First-principles data

tetragonal NbRu2Ni in P4/mmm by HSE03 -> computed energy band gap 0.00 eV
hexagonal YLiO2 in P63/mmc by DFT-r2SCAN -> hole effective mass (harmonic mean over directions) 1.394 m₀
Hf2ZrAgN in P4/mmm by DFT-PBEsol -> enthalpy of formation -0.82 eV atom⁻¹
tetragonal Ag2CdGeTe4 in I-42m by PBEsol+D3(BJ) -> V/N 30.1 A^3/atom
orthorhombic aluminum orthoniobate in Pnc2 by r²SCAN+D3(BJ)-ATM -> hole effective mass (harmonic mean over directions) 2.001 m₀
rock-salt zinc monoxide in Fm-3m by rigid-ion Morse (force field) (remark: without LO-TO splitting) -> highest-frequency Γ mode without LO–TO splitting 332 1/cm; vs lab value: ZnO (P63mc): highest zone-centre phonon 552 cm⁻¹ (the silent B1 mode, at 10 K, by inelastic neutron scattering, on a single crystal)
AlB4P4Sb in I-4 by DFT-PBEsol -> S-wave velocity of the polycrystalline material 5.290 km s⁻¹, Debye temperature (elastic) 716.9 K
tetragonal YRu2GeAs in I4mm by DFT-PBEsol (remark: doubtful: it relaxed to a cell whose proportions differ from the given one's by over 8%) -> V/N 17.2 A^3/atom